Calculated properties

boron suboxide (B6O) (R-3m), nitrogen dopant on an oxygen site, 25% N
functional: r2SCAN
computed largest eigenvalue gap in the neighborhood of the Fermi level: 1.317 eV
computed highest occupied to lowest unoccupied eigenvalue gap: 0.208 eV

sphalerite-type cadmium telluride, indium dopant on a cadmium site, 1 in 16
functional: r2SCAN
computed largest eigenvalue gap in the neighborhood of the Fermi level: 0.954 eV
computed highest occupied to lowest unoccupied eigenvalue gap: 0.000 eV
experiment: undoped CdTe (F-43m): band gap 1.56 eV (0 K)

InSb3Te6, Cl substituting for Te (site 5 of 6) in a sheet, 1 in 12
functional: PBEsol
computed largest eigenvalue gap in the neighborhood of the Fermi level: 0.286 eV
computed highest occupied to lowest unoccupied eigenvalue gap: 0.000 eV

ordered W0.5Mo0.5Te2 (Pmma)
functional: r2SCAN
computed largest eigenvalue gap in the neighborhood of the Fermi level: 0.885 eV
computed highest occupied to lowest unoccupied eigenvalue gap: 0.885 eV

AlBN2 (P-4m2), indium dopant on an aluminum site, 1 in 8
functional: HSE06
computed largest eigenvalue gap in the neighborhood of the Fermi level: 4.402 eV
computed highest occupied to lowest unoccupied eigenvalue gap: 4.402 eV

Sn3SiC4 (P-43m), neutral H interstitial, 32-atom cell
functional: r2SCAN+rVV10
computed largest eigenvalue gap in the neighborhood of the Fermi level: 1.771 eV
computed highest occupied to lowest unoccupied eigenvalue gap: 0.000 eV

ZnSiN2 (R3m), O substituting for N (next to 3 Si and 1 Zn), 1 in 14
functional: PBE0
computed largest eigenvalue gap in the neighborhood of the Fermi level: 1.298 eV
computed highest occupied to lowest unoccupied eigenvalue gap: 0.000 eV

Zr3N4 (I41/amd)
functional: B3LYP+D3(BJ)-ATM
computed largest eigenvalue gap in the neighborhood of the Fermi level: 2.045 eV
computed highest occupied to lowest unoccupied eigenvalue gap: 2.045 eV
experiment: Zr3N4 (cubic (c-Zr3N4), I-43d): band gap 1.6 eV

RbAgO (I4/mmm), lead dopant on a silver site, 1 in 12
functional: PBEsol
remark: doubtful: the moment doesn't fit the electron count, so bands are partly filled on this k-mesh
computed largest eigenvalue gap in the neighborhood of the Fermi level: 1.245 eV
computed highest occupied to lowest unoccupied eigenvalue gap: 0.000 eV

ordered InSb0.25As0.75 (P-43m)
functional: B3LYP
computed largest eigenvalue gap in the neighborhood of the Fermi level: 0.783 eV
computed highest occupied to lowest unoccupied eigenvalue gap: 0.783 eV

bismuth tribromide (BiBr3) (C2/m), lead dopant on a bismuth site, 1 in 8
functional: r2SCAN+D3(BJ)
computed largest eigenvalue gap in the neighborhood of the Fermi level: 2.556 eV
computed highest occupied to lowest unoccupied eigenvalue gap: 0.216 eV

CdZn3S2Se2 (Cm), neutral selenium interstitial, under +2.4% of biaxial strain in the (11-20) plane (on the ordered crystal's own axes), 32-atom cell
functional: HSE06@PBE
computed largest eigenvalue gap in the neighborhood of the Fermi level: 1.898 eV
computed highest occupied to lowest unoccupied eigenvalue gap: 1.898 eV

MgZn5O6 (P3m1), neutral vacant oxygen site (site 1 of 6), 36-atom cell
functional: WC
computed largest eigenvalue gap in the neighborhood of the Fermi level: 0.608 eV
computed highest occupied to lowest unoccupied eigenvalue gap: 0.608 eV

coesite (SiO2) (C2/c), Sb substituting for Si (site 2 of 2), 1 in 8
functional: HSE06@PBE
computed largest eigenvalue gap in the neighborhood of the Fermi level: 3.640 eV
computed highest occupied to lowest unoccupied eigenvalue gap: 1.631 eV
total spin magnetic moment of the cell: 1 μ_B
largest local spin magnetic moment μ_spin: 0.221 μ_B
experiment: undoped SiO2 (amorphous): band gap 8.9 eV (approximate)

ScAlN2 (Pna21), neutral N vacancy (site 1 of 2), 32-atom cell
functional: r2SCAN
computed largest eigenvalue gap in the neighborhood of the Fermi level: 1.613 eV
computed highest occupied to lowest unoccupied eigenvalue gap: 0.420 eV

monoclinic ZrO2 (P21/c)
functional: HSE06@PBE
computed largest eigenvalue gap in the neighborhood of the Fermi level: 5.558 eV
computed highest occupied to lowest unoccupied eigenvalue gap: 5.558 eV
experiment: band gap 5.83 eV (monoclinic, direct)

InPS4 (I-4), germanium dopant on a phosphorus site, 1 in 5
functional: PBEsol
computed largest eigenvalue gap in the neighborhood of the Fermi level: 2.284 eV
computed highest occupied to lowest unoccupied eigenvalue gap: 0.000 eV
experiment: undoped InPS4 (I-4): band gap 3.44 eV

Hf2ZrS6, neutral S vacancy (next to 2 Hf and 1 Zr) in a sheet, 27-atom cell
functional: PBE
computed largest eigenvalue gap in the neighborhood of the Fermi level: 1.554 eV
computed highest occupied to lowest unoccupied eigenvalue gap: 0.000 eV

2H-CuGaO2 (P63/mmc), F substituting for O, 1 in 16
functional: PBEsol
computed largest eigenvalue gap in the neighborhood of the Fermi level: 0.525 eV
computed highest occupied to lowest unoccupied eigenvalue gap: 0.000 eV
experiment: undoped CuGaO2 (delafossite): optical gap 3.6 eV (direct absorption edge)

ordered Ge0.3Si0.7 (Imm2), arsenic dopant on a silicon site (site 2 of 4), 7.14% As
functional: GFN1-xTB (tight binding)
remark: doubtful: the k-points may have missed a band edge, or a crossing of bands
computed largest eigenvalue gap in the neighborhood of the Fermi level: 0.353 eV
experiment: Ge0.3Si0.7 (alloy, amorphous): optical gap 1.5 eV (film, hydrogenated amorphous alloy)

digold trioxide (Au2O3) (Fdd2)
functional: HSE06@PBE
computed largest eigenvalue gap in the neighborhood of the Fermi level: 2.421 eV
computed highest occupied to lowest unoccupied eigenvalue gap: 2.421 eV

B3PN2 (Cmc21), Si substituting for B (4-fold site), 5.56% Si
functional: r2SCAN
computed largest eigenvalue gap in the neighborhood of the Fermi level: 1.832 eV
computed highest occupied to lowest unoccupied eigenvalue gap: 0.000 eV

Zn2SSe (P3m1)
functional: HSE06@PBE
computed largest eigenvalue gap in the neighborhood of the Fermi level: 2.635 eV
computed highest occupied to lowest unoccupied eigenvalue gap: 2.635 eV

ordered Sc0.25In0.75N (Pm-3m), neutral vacant scandium site, 32-atom cell
functional: PBE
remark: doubtful: the moment doesn't fit the electron count, so bands are partly filled on this k-mesh
computed largest eigenvalue gap in the neighborhood of the Fermi level: 0.219 eV
computed highest occupied to lowest unoccupied eigenvalue gap: 0.000 eV